Simulation summary

Calculations on TaAl₂SbO₈ [Cm, no. 8] with PBE (remark: doubtful) yield an orientationally averaged effective hole mass (harmonic average) of 3.362 m0.
Calculations on 3C-SiC [F4̄3m, no. 216] (uniaxial [001] strain of -0.5%) with non-SCC DFTB (tight binding) yield a volume of 10.5 A^3/atom. Measurements on unstrained SiC (F-43m) find a volume of 10.35 Å³/atom (diffraction).